First-principles data

When a 2D sheet of WSSe (isotropic in-plane strain of +1%) is calculated with Stillinger-Weber (force field) (remark: without LO-TO splitting), the top optical phonon is 483 cm-1.
We ran r2SCAN on β-silicon nitride (-1.6% equibiaxial strain in (0001)) (remark: without LO-TO splitting) and found that its top optical phonon is 1096 cm-1. In experiments on unstrained Si3N4 (P63/m), the highest zone-centre phonon is 1047 cm⁻¹ (Raman).
When ordered MgSi$_{0.5}$Ge$_{0.5}$O$_3$ (space group R3, #146) (+1% equibiaxial strain in (0001)) is calculated with LDA (remark: without LO-TO splitting), the top optical phonon is 735 cm-1.
We ran PET-OMat-S (machine-learned potential) on ordered InP$_{0.5}$As$_{0.5}$ (space group P$\bar{4}$m2, #115) (-2% equibiaxial strain in (100)) (remark: without LO-TO splitting) and found that its top optical phonon is 294 cm-1.
We ran r2SCAN+rVV10 on MoCrS4 (space group P-6m2) (-1.2% biaxial strain in the (0001) plane) (remark: without LO-TO splitting) and found that its top optical phonon is 510 cm-1.
When HfZrO4 (space group I-4m2) is calculated with PBEsol (remark: without LO-TO splitting), the top optical phonon is 638 cm-1.
When tetragonal perovskite strontium hafnate ([100] axis strained uniaxially by +2.25%) is calculated with PBE (remark: without LO-TO splitting), the top optical phonon is 798 cm-1.
When AlSb (space group F-43m) is calculated with PBE (remark: without LO-TO splitting), the top optical phonon is 304 cm-1. Experimentally, it has a highest zone-centre phonon of 319 cm⁻¹ (infrared reststrahlen reflectivity).
We ran PBE on ordered Si$_{0.5}$Ge$_{0.5}$ (space group Pmma, #51) ([001] axis strained uniaxially by -0.8%) (remark: without LO-TO splitting) and found that its top optical phonon is 468 cm-1. When Si0.5Ge0.5 (diamond-type random alloy, Fd-3m) is measured, the highest zone-centre phonon is 490 cm⁻¹ (film, 300 K, Raman scattering).
We ran PBEsol on Ga$_2$InSb$_3$ (space group I$\bar{4}$m2, #119) ((100)-plane biaxial strain: +2.4%, cell clamped out of plane) (remark: without LO-TO splitting) and found that its top optical phonon is 199 cm-1.
When CaZnO2 (space group P-4m2) is calculated with SevenNet-l3i5 (machine-learned potential) (remark: without LO-TO splitting), the top optical phonon is 516 cm-1.
When Ga2Si2O7 (space group Fd-3m) (at 6 GPa) is calculated with PBEsol (remark: without LO-TO splitting), the top optical phonon is 954 cm-1.
We ran revTPSS on CsCl-type CoBe (remark: without LO-TO splitting) and found that its top optical phonon is 557 cm-1.
We ran SevenNet-0+D3(BJ) (machine-learned potential) on magnesium antimonide (space group P$\bar{3}$m1, #164) ((10$\bar{1}$0)-plane biaxial strain: -3%, cell clamped out of plane) (remark: without LO-TO splitting) and found that its top optical phonon is 242 cm-1.
When a 2D sheet of NbSSe (isotropic in-plane strain of +3%) is calculated with GFN1-xTB (tight binding) (remark: without LO-TO splitting), the top optical phonon is 298 cm-1.
When ordered Sn$_{0.5}$Si$_{2.5}$N$_4$ (space group R$\bar{3}$m, #166) is calculated with PBEsol (remark: without LO-TO splitting), the top optical phonon is 904 cm-1.
We ran PBE on TiGe (space group Fm-3m) (remark: without LO-TO splitting) and found that its top optical phonon is 288 cm-1.
We ran SevenNet-0 (machine-learned potential) on ordered Sn$_{0.5}$Si$_{0.5}$O$_2$ (space group P321, #150) (remark: without LO-TO splitting) and found that its top optical phonon is 1124 cm-1.
When TaSi2 (space group P6222) (on the lattice of TaGe2) is calculated with PET-OMat-S (machine-learned potential) (remark: without LO-TO splitting), the top optical phonon is 343 cm-1.
We ran rigid-ion Morse (force field) on titanium dioxide (space group P3$_2$21, #154) (lattice parameters set to GeO$_2$ values) (remark: without LO-TO splitting) and found that its top optical phonon is 942 cm-1. As measured, unstrained TiO2 (rutile, P42/mnm) has a highest zone-centre phonon of 826 cm⁻¹ (single crystal, B2g mode).
We ran PBEsol on ordered In$_{0.5}$Ga$_{0.5}$N (space group P$\bar{4}$m2, #115) (-0.5% equibiaxial strain in (001)) (remark: without LO-TO splitting) and found that its top optical phonon is 618 cm-1.
We ran MACE-MPA-0+D3(BJ) (machine-learned potential) on PtSnS$_2$Se$_2$ (space group P2/m, #10) (remark: without LO-TO splitting) and found that its top optical phonon is 300 cm-1.
We ran PBEsol on lithium metaarsenate (space group R$\bar{3}$c, #167) (remark: without LO-TO splitting) and found that its top optical phonon is 881 cm-1.
We ran PET-OMat-S (machine-learned potential) on Al$_2$Ni$_2$CoTi (space group Amm2, #38) (remark: without LO-TO splitting) and found that its top optical phonon is 386 cm-1.